First-principles data

formula & symmetry & system & functional & result & observed \\
\hline
L10 AuPd & - & - & PBEsol & atomic volume 15.7 A^3/atom & - \\
rock-salt ZrC & Fm-3m & - & MACE-MPA-0 (machine-learned potential) & atomic volume 13.2 A^3/atom & volume = 12.98 Å³/atom (298 K, diffraction) \\
C$_{2}$HfNb & R$\bar{3}$m & with the lattice vectors of HfZrC$_{2}$ & PBEsol & min. optical phonon freq. at Γ (imag. as negative) 124.5 cm-1; basal-plane resistivity due to electron-phonon scattering at 300 K 30.34 uOhm cm; ρ$_{ph}$(300 K) along c 25.99 uOhm cm; e-ph coupling constant 0.702; mean free path of electrons at 300 K 3.976 nm & - \\
ordered In$_{0.5}$Al$_{0.5}$N & R$\bar{3}$m & under +3.38% shear between [1$\bar{1}$00] and [0001] & LDA & electron effective mass m* 0.32 m_0 & - \\